Task: estimate the PET-MAD-S 1.6 (machine-learned potential) result for Na3K2H5 [C2/m].
Answer: VRH shear modulus G 14.10 GPa, Young's modulus (Voigt–Reuss–Hill average) 33.24 GPa, Poisson's ratio ν_H in the Hill approximation 0.178, v_L (polycrystal) 4.937 km s⁻¹, transverse sound velocity v_t of the polycrystalline aggregate 3.088 km s⁻¹ and θ_D from elastic constants 393.2 K

Task: estimate the DFT-PBEsol result for Na2CuBi [Cmcm] (remark: without LO-TO splitting).
Answer: highest optical phonon frequency at Γ 223 cm^-1

Task: estimate the DFT-HSE06 result for CaNi2P2 [I4/mmm] (remark: without LO-TO splitting).
Answer: highest optical phonon frequency at Γ 372 cm^-1

Q: What does DFT-r2SCAN give for VAuO3 [Cm]?
A: The static dielectric constant κ is 8.9.

Task: estimate the SOGGA result for delta-SnAu (-0.5% uniaxial strain along [11-20]) (remark: doubtful: the k-mesh, or the interpolation on it, may be too coarse).
Answer: volume 22.2 Å³/atom
Measurements on unstrained SnAu (P63/mmc) find a volume of 22.35 Å³/atom (diffraction).

Q: What does DFT-PBEsol give for alpha-Ta2C [P-3m1] (+3.6% shear strain between [11-20] and [1-100]) (remark: without LO-TO splitting)?
A: The highest optical phonon frequency at Γ is 694 cm^-1.

Task: estimate the DFT-r2SCAN result for Rb5H4Cl [Immm].
Answer: lowest zone-center optical phonon frequency (negative if imaginary) 30.61 cm^-1, orientationally averaged electronic relative permittivity ε_r,∞ 2.525 and long-wavelength refractive index n_∞ averaged over polarisation directions 1.589

Q: What does rSCAN give for AlNb2Sb3 [P-4m2]?
A: The volume is 20.4 Å³/atom.

Task: estimate the DFT-PBEsol result for Ag4Au2TaNbS8 [P-4m2] (-1% biaxial strain in the (001) plane).
Answer: calculated minimum direct band gap 1.579 eV

Task: estimate the DFT-r2SCAN result for SrSb2SnO6 [R3] (+4.5% uniaxial strain along [0001], other dimensions held) (remark: doubtful; without LO-TO splitting).
Answer: highest optical phonon frequency at Γ 697 cm^-1

Task: estimate the DFT-r2SCAN result for Ga4NP2As [Pmm2] (remark: without LO-TO splitting).
Answer: highest optical phonon frequency at Γ 468 cm^-1

Task: estimate the AM05 result for ThNa2Rb2O4 [C2/m].
Answer: calculated minimum direct band gap 2.200 eV